First-principles data

MS-PBEl predicts that cadmium incorporated on the scandium sublattice in ScGaAlInN$_4$ in Pm (sublattice concentration 1/4) has a net spin moment of the cell of 0.999 μB and a largest spin moment on one atom of 0.372 μB.

HSE06 gives a neutral Zn-on-Si antisite in SrCaZn2Si2 in P-3m1 (24-atom cell) a density of states within about 0.4 eV of the Fermi level of 0.234 states/eV per atom.

PBEsol predicts that a (11$\bar{2}$0)-oriented PtNi$_2$Si$_3$ surface in R3m (film thickness 5.6 Å) (remark: doubtful: the cells may differ in a second way, such as a distortion that only some of them made, so their differences needn't come from the stated change) has a surface energy of 1.69 J/m2.

PBEsol gives BiSb2Au3F18 in Immm a volume of 20.7 Å³/atom.

rev-vdW-DF2 predicts that a freestanding sheet of 1T-TiSSe in P3m1 (layer number N = 1) has a calculated band gap of 0.00 eV.

r2SCAN predicts that a (10-10)-oriented surface of Fr2ThI6 in P-3m1, no. 164 (21.8 Å film) has a calculated band gap of 3.49 eV.

PBEsol gives a (110)-oriented BaAu$_2$ surface in I4$_1$/amd (film thickness 6.3 Å) a surface energy of 0.54 J/m2.

LDA predicts that Mn$_4$AlC$_2$As in P$\bar{6}$m2 has a density of states within about 0.4 eV of the Fermi level of 0.623 states/eV per atom, a spin polarisation near the Fermi level of -16.93 % and a largest spin moment on one atom of 1.931 μB.

HSE06 gives a (100)-oriented BaRu$_2$Ge$_2$ surface in Fddd (film thickness 6.3 Å) a calculated band gap of 0.00 eV.

r2SCAN predicts that gallium incorporated on the zinc sublattice in ZnSeO$_3$ in Pnma (sublattice concentration 1/8) (remark: doubtful: a missing or small moment may come from starting with too little spin, or none) has a mean distance from the doped site to its 6 nearest neighbours of 2.205 Å.

HSE06 gives Ta$_4$GaTe$_2$Se$_2$S$_4$ in Imm2 an energy of formation of -0.93 eV/atom.

rev-vdW-DF2 gives BiSbSSe2 in Cm a hole mass (harmonic mean over directions) of 0.456 m_e.

r2SCAN predicts that the (100) surface of SrNiGe3 in I4mm (6.5 Å film) has a calculated band gap of 0.00 eV.

r²SCAN+SOC predicts that lead incorporated on the silver sublattice in AgIn in P6/mmm (sublattice concentration 1/18) has a density of states within about 0.4 eV of the Fermi level of 0.323 states/eV per atom.

r2SCAN gives a neutral In vacancy defect (VIn) in Al2GaInP4 in P-4m2, no. 115 (32-atom cell) a mean outward shift of the defect site's first shell of neighbours of -0.094 Å and a largest shift of a host atom of 0.094 Å.

LDA predicts that U$_2$SbN$_2$ in I4/mmm has a volume of 17.3 Å³/atom. Experimentally, it has a volume of 18.67 Å³/atom (diffraction).

rVV10 gives MoVS$_3$Se in P3m1 a density of states within about 0.4 eV of the Fermi level of 0.248 states/eV per atom, a spin polarisation near the Fermi level of -33.68 % and a largest spin moment on one atom of 0.816 μB.

HSE06 gives LaScAl2 in P4/mmm (remark: doubtful: it includes the strain energy of another functional's geometry) an energy of formation of -0.46 eV/atom.

r²SCAN+rVV10 gives a (10$\bar{1}$1)-oriented Sc$_4$Ir$_2$Rh surface in R$\bar{3}$m (film thickness 7.6 Å) a work function of 3.06 eV.

HSE06 gives a (10$\bar{1}$0)-oriented Ca$_3$STe$_2$ surface in P6$_3$/mmc (film thickness 3.7 Å) a mean distance to the nearest neighbour of 2.849 Å, a distance between the film's outermost nuclei of 4.676 Å and a shortest distance between two atoms of 2.789 Å.

LDA predicts that cadmium incorporated on the gallium sublattice (site 3 of 6) in Ga$_6$TeSe$_2$S$_3$ in P3m1 (sublattice concentration 1/18) (remark: doubtful: it includes the strain energy of another functional's geometry) has a substitution energy of 0.79 eV.

r2SCAN predicts that Ni substituting for Co in TiCoSi in P-62m (1 in 9) has a substitution energy of -0.25 eV.

TM gives a neutral barium vacancy (site 2 of 3) in Ba$_3$LaS$_4$ in P2/c (32 atoms per supercell, pure elements as reference) (remark: doubtful: it includes the strain energy of another functional's geometry) a defect formation energy of 2.58 eV.

r²SCAN+SOC gives a neutral hydrogen interstitial defect in BaPt$_2$Zn$_2$ in I4/mmm (25 atoms per supercell, pure elements as reference) (remark: doubtful: it includes the strain energy of another functional's geometry) a defect formation energy of -0.29 eV.